First-principles data

formula	symmetry	case	functional	remark	result	lab value
Pt-Pd-Au compound Pt9Pd2Au	P4/mmm, No. 123	Ni_Pt (site 3 of 4), on 1 of 36 sublattice sites	DFT (r2SCAN)	-	cell length a 3.948 angstrom; unit cell dimension c 11.79 angstrom; mean dopant–neighbour distance over the 12 closest atoms 2.736 angstrom; volume change per atom -0.424 %	-
Pt-Sn compound Pt4Sn	Imma, No. 74	-	DFT (r2SCAN)	-	cell length a 3.919 angstrom; b-axis length 5.587 angstrom; unit cell dimension c 15.11 angstrom; calculated density 18.05 g/cm3; average distance from each atom to its closest neighbor 2.734 angstrom; minimum nearest-neighbour distance 2.681 angstrom	-
LaCo2	Fd-3m	Rh substituting for Co, 6.25% Rh	DFT (PBEsol)	-	cell length a 7.179 angstrom; mean dopant–neighbour distance over the 6 closest atoms 2.618 angstrom; volume change per atom 1.610 %	-
Hf-Mn-Al compound HfMn8Al3	P3m1, No. 156	Zn_Al (next to 3 Al, 1 Hf and 12 Mn), on 1 of 9 sublattice sites	DFT (r2SCAN)	doubtful: the cells may be in different spin or electronic states, so their differences needn't come from the stated change	cell length a 5.047 angstrom; unit cell dimension c 7.892 angstrom; mean dopant–neighbour distance over the 16 closest atoms 2.985 angstrom; volume change per atom 4.128 %	-
La-Sc-Zn compound LaSc2Zn	P4/mmm, No. 123	-	DFT (r2SCAN)	-	cell length a 3.377 angstrom; unit cell dimension c 8.665 angstrom	-
kesterite-type Cu2ZnGeTe4	-	Na_Cu (site 2 of 2), on 1 of 8 sublattice sites	DFT (r2SCAN)	-	cell length a 6.111 angstrom; unit cell dimension c 11.98 angstrom; mean dopant–neighbour distance over the 4 closest atoms 2.869 angstrom; volume change per atom 2.801 %	-
Mo4S5SeTe2	Pm, No. 6	-	r2SCAN+D3(BJ)	-	cell length a 5.638 angstrom; b-axis length 3.274 angstrom; unit cell dimension c 13.05 angstrom	-
ditungsten boride (W2B)	I4/mcm, No. 140	Sr_W, on 1 of 16 sublattice sites	DFT (r2SCAN)	-	cell length a 5.609 angstrom; unit cell dimension c 4.837 angstrom; mean dopant–neighbour distance over the 15 closest atoms 2.873 angstrom; volume change per atom 3.397 %	-
Sc-Ni-Al compound ScNi2Al3	P63/mmc, No. 194	Au_Ni, on 1 of 16 sublattice sites	DFT (r2SCAN)	-	cell length a 4.059 angstrom; unit cell dimension c 12.52 angstrom; mean dopant–neighbour distance over the 7 closest atoms 2.621 angstrom; volume change per atom 1.177 %	-
Ta-Mn-Ga compound TaMnGa2	P4/mmm, No. 123	-	DFT (r2SCAN)	-	cell length a 3.956 angstrom; unit cell dimension c 3.882 angstrom	-
Ti2MnIr2CuGa2	P-4m2, No. 115	Sn_Ga, on 1 of 8 sublattice sites	DFT (r2SCAN)	-	cell length a 4.252 angstrom; unit cell dimension c 6.115 angstrom; mean dopant–neighbour distance over the 8 closest atoms 2.679 angstrom; volume change per atom 1.486 %	-
potassium lithium scandium antimonide (KLi2ScSb2)	C2/m, No. 12	-	DFT (PBEsol)	-	cell length a 7.948 angstrom; b-axis length 4.592 angstrom; unit cell dimension c 8.256 angstrom; calculated density 3.763 g/cm3; average distance from each atom to its closest neighbor 2.886 angstrom; mean separation ⟨d⟩ between scandium and its 12 closest neighbors 3.061 angstrom	-
ZrGe	Pnma	Ta substituting for Zr, 1 in 16	DFT (r2SCAN)	-	cell length a 7.076 angstrom; b-axis length 3.905 angstrom; unit cell dimension c 5.394 angstrom; mean dopant–neighbour distance over the 7 closest atoms 2.792 angstrom; volume change per atom -0.917 %	-
Ga4Al4AsSb7	Cm	Cd substituting for Ga (site 2 of 4), 12.5% Cd	DFT (r2SCAN)	-	cell length a 14.36 angstrom; b-axis length 4.297 angstrom; unit cell dimension c 15.05 angstrom; mean dopant–neighbour distance over the 4 closest atoms 2.761 angstrom; volume change per atom 0.979 %	-
Mn-Fe-Co-Ni compound Mn3FeCo2Ni10	Fmmm, No. 69	vanadium substituting for Mn (site 1 of 2), on 1 of 6 sublattice sites	DFT (r2SCAN)	doubtful	cell length a 7.122 angstrom; b-axis length 9.970 angstrom; unit cell dimension c 9.982 angstrom; mean dopant–neighbour distance over the 12 closest atoms 2.485 angstrom; volume change per atom -0.259 %	-
potassium barium cadmium telluride (K2BaCd2Te4)	P-1, No. 2	-	DFT (r2SCAN)	-	cell length a 4.689 angstrom; b-axis length 9.020 angstrom; unit cell dimension c 9.354 angstrom	-
aluminum selenide (Al2Se3)	P3m1, No. 156	-	r2SCAN+D3(BJ)	-	cell length a 3.745 angstrom; unit cell dimension c 9.402 angstrom; calculated density 4.229 g/cm3; average distance from each atom to its closest neighbor 2.408 angstrom; mean interlayer d-spacing 9.402 angstrom	Al2Se3 (wurtzite, P63mc): density 3.9 g/cm³
hafnium zirconium carbide (HfZr4C5)	I4/mmm, No. 139	-	DFT (r2SCAN)	-	cell length a 3.322 angstrom; unit cell dimension c 23.47 angstrom; calculated density 7.734 g/cm3; average distance from each atom to its closest neighbor 2.337 angstrom; minimum nearest-neighbour distance 2.325 angstrom	-
LiGeSe2	P-1, No. 2	-	hybrid DFT (HSE06)	-	cell length a 6.909 angstrom; b-axis length 8.770 angstrom; unit cell dimension c 10.74 angstrom	a = 6.773, b = 8.68, c = 10.63 Å (single crystal, 296 K, single-crystal X-ray diffraction, on the paper's own axes)
samarium ruthenium silicide (SmRu2Si2)	I4/mmm, No. 139	-	DFT (PBEsol)	-	cell length a 4.157 angstrom; unit cell dimension c 9.723 angstrom; calculated density 8.077 g/cm3; average distance from each atom to its closest neighbor 2.530 angstrom; minimum nearest-neighbour distance 2.364 angstrom	a = 4.171, c = 9.66 Å (diffraction)
Hf2SnS5Se	P3m1, No. 156	P_Se, on 1 of 4 sublattice sites	r2SCAN+D3(BJ)	-	cell length a 3.644 angstrom; unit cell dimension c 17.74 angstrom; mean dopant–neighbour distance over the 3 closest atoms 2.566 angstrom; volume change per atom -1.064 %	-
strontium nickel fluoride (SrNiF4)	-	thin film exposing the (010) face, with a thickness of about 7 Å, orientation given in the ordered crystal's own axes	DFT (PBEsol)	not the ground state	cell length a 3.980 angstrom; b-axis length 5.569 angstrom; average distance from each atom to its closest neighbor 2.048 angstrom; height difference Δz between the highest and lowest atoms 5.715 angstrom	-
Ru-Co-Cu compound Ru3Co2Cu	Amm2, No. 38	-	DFT (PBEsol)	-	cell length a 4.141 angstrom; b-axis length 2.623 angstrom; unit cell dimension c 13.40 angstrom; calculated density 11.06 g/cm3; average distance from each atom to its closest neighbor 2.523 angstrom; minimum nearest-neighbour distance 2.486 angstrom	-
Ti-Ni-Al compound Ti4NiAl7	Immm, No. 71	-	DFT (r2SCAN)	-	cell length a 3.873 angstrom; b-axis length 7.814 angstrom; unit cell dimension c 12.04 angstrom; calculated density 4.002 g/cm3; average distance from each atom to its closest neighbor 2.684 angstrom; minimum nearest-neighbour distance 2.642 angstrom	-